r²SCAN+SOC run on SrCuGa2Al in I-4m2, (100) surface, 4.2 Å film finished: near-Fermi-level density of states (DOS, window half-width ≈ 0.2 eV) = 0.536 states/eV per atom
hybrid DFT (HSE06) run on In2GaP3 in C2/m finished: computed energy band gap = 0.00 eV
RS-DDH run on YGaAl6N8 in P-42m finished: computed maximum gap around the Fermi energy = 4.359 eV, computed highest occupied to lowest unoccupied eigenvalue gap = 4.359 eV
WC run on PtHg(1 1 0) surface in P4/mmm, tetragonal, film 16.8 angstroms in thickness finished: workfunction = 4.03 eV
hybrid DFT (HSE06) run on RbSnCl2I in P-1, triclinic finished: enthalpy of formation = -1.35 eV per atom
DFT (PBEsol) run on WAl5 in P-1 finished: near-Fermi-level density of states (DOS, window half-width ≈ 0.4 eV) = 0.262 states/eV per atom
N12-SX run on PtGeS(1 0 0) surface in Pca21, orthorhombic, film 11.7 angstroms in thickness finished: electron affinity χ = 4.53 eV
OFR2 run on Y6ScAlN8 in P2/m, monoclinic, Sc_Y⁰ center (site 4 of 4), supercell size: 32 atoms finished: computed maximum gap around the Fermi energy = 0.364 eV, computed highest occupied to lowest unoccupied eigenvalue gap = 0.364 eV
DFT (PBEsol) run on In5S8 in I-4m2, tetragonal, Ge_In center (4-fold site), 1 of 10 replaced finished: near-Fermi-level density of states (DOS, window half-width ≈ 0.4 eV) = 0.569 states/eV per atom
r²SCAN+SOC run on Mg2Pt4AlSi3 in P-4m2, neutral Al-on-Mg antisite, 40-atom cell, from the pure elements (remark: doubtful: it includes the strain energy of another functional's geometry) finished: formation energy = 1.15 eV
DFT (PBEsol) run on Ni6SbTe2 in I4mm, tetragonal finished: enthalpy of formation = -0.19 eV per atom
r²SCAN+D3(BJ) run on BaSe2O5 (barium diselenite) in C2/c, monoclinic finished: a-axis lattice constant = 14.77 Å, unit cell dimension b = 4.831 Å, c lattice constant = 9.239 Å
r²SCAN+D3(BJ)-ATM run on La2BiSbTe2 in P-4m2, neutral Bi-on-Te antisite, 24-atom cell (remark: doubtful: the moment doesn't fit the electron count, so bands are partly filled on this k-mesh) finished: cell spin magnetic moment = 0.660 μ_B, largest atomic spin magnetic moment = 0.274 μ_B
DFT (PBEsol) run on Fr3TeSe in P3, trigonal finished: a-axis lattice constant = 9.712 Å, c lattice constant = 5.886 Å
DFT (PBEsol) run on ordered Ga0.8Al0.2As in Cm, monoclinic finished: enthalpy of formation = -0.33 eV per atom
hybrid DFT (HSE06) run on ThPtIn(10-10) surface in P-62m, hexagonal, film 13.0 angstroms in thickness finished: near-Fermi-level density of states (DOS, window half-width ≈ 0.2 eV) = 0.512 states/eV per atom
r²SCAN+rVV10 run on NbNiCuAl in F-43m finished: V/N = 13.4 Å3/atom
WC run on Cd2ZnSe3(10-10) surface in P31m, trigonal, film 6.3 angstroms in thickness finished: computed energy band gap = 2.16 eV [measured: bulk Cd2ZnSe3 (alloy, P63mc): band gap 1.99 eV (295 K, photoluminescence)]
r²SCAN+D3(BJ) run on AuAg3(0 1 0) surface in C2/m, monoclinic, film 5.7 angstroms in thickness finished: surface energy σ = 1.44 J/m²
DFT (r2SCAN) run on RhZn2Ga(11-20) surface in P63/mmc, hexagonal, film 10.4 angstroms in thickness finished: computed energy band gap = 0.00 eV
DFT (PBEsol) run on Mg5LaY2 in Fmmm, orthorhombic finished: near-Fermi-level density of states (DOS, window half-width ≈ 0.4 eV) = 0.808 states/eV per atom
DFT (PBEsol) run on In4PAsSb2 in I-42m, Mg substituting for In, 1 in 16 finished: computed highest occupied to lowest unoccupied eigenvalue gap = 0.000 eV
mBEEF run on Ag2GeTe3(0 1 0) surface in Cc, monoclinic, film 13.3 angstroms in thickness finished: ionization potential = 5.29 eV
optPBE-vdW run on Sc3CoIn3Ge2 in P-62m, hexagonal finished: near-Fermi-level density of states (DOS, window half-width ≈ 0.2 eV) = 0.394 states/eV per atom